LDA gives Bi substituting for Te in Zn4Se3Te (space group Pmm2) (1 in 4) a computed largest energy gap near the Fermi level of 0.572 eV and a computed highest occupied to lowest unoccupied eigenvalue gap of 0.000 eV.
HISS predicts that N substituting for O in magnesium selenate (space group I$\bar{4}$) (on 1 of 16 sublattice sites) has a computed largest energy gap near the Fermi level of 4.234 eV, a computed highest occupied to lowest unoccupied eigenvalue gap of 4.234 eV, a net spin magnetic moment per cell of 1 μB and a max. atomic spin moment m$_{s}$ of 0.649 μB.
HSE06 gives Hg$_{5}$Zn$_{3}$Te$_{8}$ (space group P1) a computed largest energy gap near the Fermi level of 0.585 eV and a computed highest occupied to lowest unoccupied eigenvalue gap of 0.585 eV.
evGW@r2SCAN gives Ba$_{2}$ScSbO$_{6}$ (space group Fm$\bar{3}$m) a computed largest energy gap near the Fermi level of 6.459 eV and a computed highest occupied to lowest unoccupied eigenvalue gap of 6.459 eV. As measured, it has a band gap of 4.2 eV (powder, diffuse reflectance).
HSE06 gives Cd$_{2}$SSe (space group P$\bar{4}$m2) a computed largest energy gap near the Fermi level of 1.699 eV and a computed highest occupied to lowest unoccupied eigenvalue gap of 1.699 eV.
HSE06 predicts that CsSc3Cu2Te6 (space group C2/m) has a computed largest energy gap near the Fermi level of 0.755 eV and a computed highest occupied to lowest unoccupied eigenvalue gap of 0.755 eV.
PBEsol+D3 predicts that In substituting for Zn in ZnAl2Te4 (space group P-42m) (1 in 4) (remark: doubtful: the moment doesn't fit the electron count, so bands are partly filled on this k-mesh) has a computed largest energy gap near the Fermi level of 0.972 eV and a computed highest occupied to lowest unoccupied eigenvalue gap of 0.000 eV.
r2SCAN-L gives Te substituting for Mg (site 2 of 2) in β-magnesium molybdate (on 1 of 8 sublattice sites) a computed largest energy gap near the Fermi level of 2.454 eV and a computed highest occupied to lowest unoccupied eigenvalue gap of 0.608 eV. In the lab, MgMoO4 (C2/m) shows an optical gap of 4.97 eV (the energy at which the edge's Urbach tails converge, from 100 to 500 K, by optical absorption, on a single crystal).
PBE0 predicts that alpha-B (space group R-3m) has a computed largest energy gap near the Fermi level of 2.770 eV and a computed highest occupied to lowest unoccupied eigenvalue gap of 2.770 eV. Experimentally, B (phase not stated) has a band gap of 1.55 eV (298 K).
HSE12s+SOC predicts that HgGa$_{4}$Sb$_{4}$Se (space group R3m) has a computed largest energy gap near the Fermi level of 0.363 eV and a computed highest occupied to lowest unoccupied eigenvalue gap of 0.363 eV.
PBEsol gives a neutral missing Sc atom in Ba$_{2}$ScFeO$_{6}$ (space group Fm$\bar{3}$m) (cell size N$_{atoms}$ = 40) (remark: not the ground state; doubtful: the cell isn't fully relaxed) a computed largest energy gap near the Fermi level of 0.239 eV and a computed highest occupied to lowest unoccupied eigenvalue gap of 0.000 eV.
HSE06 gives SrMn$_{2}$F$_{6}$ (space group P$\bar{3}$1m) a computed largest energy gap near the Fermi level of 4.630 eV, a computed highest occupied to lowest unoccupied eigenvalue gap of 4.630 eV and a max. atomic spin moment m$_{s}$ of 4.462 μB.
PBEsol predicts that a neutral Cd-on-Mg antisite defect in MgCd$_{2}$ZnO$_{4}$ (space group P2/m) (cell size N$_{atoms}$ = 32) has a computed largest energy gap near the Fermi level of 0.283 eV and a computed highest occupied to lowest unoccupied eigenvalue gap of 0.283 eV.
r2SCAN+D4 gives Br substituting for S in Cu$_{2}$InAlSSe$_{3}$ (space group P1) (on 1 of 4 sublattice sites) a computed largest energy gap near the Fermi level of 0.616 eV and a computed highest occupied to lowest unoccupied eigenvalue gap of 0.000 eV.
PBEsol gives Mg$_{3}$Cd$_{3}$Se$_{4}$Te$_{2}$ (space group P1) a computed largest energy gap near the Fermi level of 0.898 eV and a computed highest occupied to lowest unoccupied eigenvalue gap of 0.898 eV.
DD-r2SCANH gives a neutral missing O atom (next to 1 Nb) in La$_{2}$NbO$_{5}$ (space group I4/m) (cell size N$_{atoms}$ = 32) (remark: doubtful: the moment doesn't fit the electron count, so bands are partly filled on this k-mesh) a computed largest energy gap near the Fermi level of 0.404 eV, a computed highest occupied to lowest unoccupied eigenvalue gap of 0.000 eV, a net spin magnetic moment per cell of 1 μB and a max. atomic spin moment m$_{s}$ of 0.127 μB.
HSEsol predicts that a neutral missing Zn atom (6-fold site) in MgZn$_{3}$Sn$_{2}$O$_{8}$ (space group C2/m) (cell size N$_{atoms}$ = 28) has a computed largest energy gap near the Fermi level of 2.096 eV, a net spin magnetic moment per cell of 2 μB and a max. atomic spin moment m$_{s}$ of 0.307 μB.
HSE06 predicts that ScAlN$_{2}$ (space group Pmc2$_{1}$) has a computed largest energy gap near the Fermi level of 2.775 eV and a computed highest occupied to lowest unoccupied eigenvalue gap of 2.775 eV.
HSE06 predicts that Sb substituting for Zn (site 1 of 2) in MgHg$_{3}$Zn$_{2}$S$_{6}$ (space group Cm) (on 1 of 6 sublattice sites) has a computed largest energy gap near the Fermi level of 1.526 eV and a computed highest occupied to lowest unoccupied eigenvalue gap of 0.000 eV.
HSE06 gives a neutral Al interstitial in Ga2AlN3 (space group P31m) (36-atom cell) a computed largest energy gap near the Fermi level of 1.977 eV and a computed highest occupied to lowest unoccupied eigenvalue gap of 0.000 eV. As measured, Ga2AlN3 (alloy, P63mc) has a band gap of 4.09 eV (film, photoluminescence peak).
N12 gives Sb substituting for S in BeCd$_{3}$S$_{4}$ (space group P$\bar{4}$3m) (on 1 of 16 sublattice sites) a computed largest energy gap near the Fermi level of 0.945 eV and a computed highest occupied to lowest unoccupied eigenvalue gap of 0.000 eV.
HSE06 predicts that CsCoC4O4 (space group I-4) has a computed largest energy gap near the Fermi level of 5.158 eV and a computed highest occupied to lowest unoccupied eigenvalue gap of 5.158 eV.
r2SCAN predicts that Se substituting for O in Cs$_{2}$IrOCl$_{5}$ (space group Cmcm) (on 1 of 4 sublattice sites) (remark: doubtful: two programs disagree under PBEsol) has a computed largest energy gap near the Fermi level of 0.980 eV and a computed highest occupied to lowest unoccupied eigenvalue gap of 0.980 eV.
HSE06 predicts that Te substituting for S (site 1 of 3) in Cd$_{5}$Zn$_{3}$S$_{3}$Se$_{5}$ (space group P3m1) (on 1 of 9 sublattice sites) has a computed largest energy gap near the Fermi level of 1.603 eV and a computed highest occupied to lowest unoccupied eigenvalue gap of 1.603 eV.
optB88-vdW predicts that Br substituting for F (1-fold site) in CsSbF4 (space group C2) (1 in 16) has a computed largest energy gap near the Fermi level of 4.066 eV and a computed highest occupied to lowest unoccupied eigenvalue gap of 4.066 eV.
HSE06+D3(BJ) predicts that Br substituting for Cl in NbSe$_{2}$ICl (space group P$\bar{1}$) (on 1 of 6 sublattice sites) has a computed largest energy gap near the Fermi level of 1.811 eV and a computed highest occupied to lowest unoccupied eigenvalue gap of 1.811 eV.
r2SCAN gives Sr$_{2}$LaSbO$_{6}$ (space group P2$_{1}$/c) a computed largest energy gap near the Fermi level of 4.493 eV and a computed highest occupied to lowest unoccupied eigenvalue gap of 4.493 eV.
PBEsol gives a neutral missing N atom (site 8 of 8) in YSc$_{6}$InN$_{8}$ (space group R3m) (cell size N$_{atoms}$ = 48) a computed largest energy gap near the Fermi level of 0.282 eV and a computed highest occupied to lowest unoccupied eigenvalue gap of 0.000 eV.
HSE06 gives CaZnO$_{2}$ (space group P3$_{1}$21) a computed largest energy gap near the Fermi level of 4.045 eV and a computed highest occupied to lowest unoccupied eigenvalue gap of 4.045 eV.
DD-r2SCANH gives Ti substituting for Mg in normal spinel magnesium aluminate (on 1 of 8 sublattice sites) a computed largest energy gap near the Fermi level of 4.989 eV, a computed highest occupied to lowest unoccupied eigenvalue gap of 4.200 eV, a net spin magnetic moment per cell of 2 μB and a max. atomic spin moment m$_{s}$ of 1.470 μB.
DSH gives 1T-hafnium disulfide a computed largest energy gap near the Fermi level of 2.143 eV and a computed highest occupied to lowest unoccupied eigenvalue gap of 2.143 eV. Measurements on it find a band gap of 2.02 eV (300 K, transmittance and thermoreflectance).
HSE06 predicts that a neutral missing P atom in K$_{3}$BP$_{2}$ (space group C2/c) (cell size N$_{atoms}$ = 24) has a computed largest energy gap near the Fermi level of 1.847 eV, a computed highest occupied to lowest unoccupied eigenvalue gap of 0.448 eV, a net spin magnetic moment per cell of 1 μB and a max. atomic spin moment m$_{s}$ of 0.137 μB.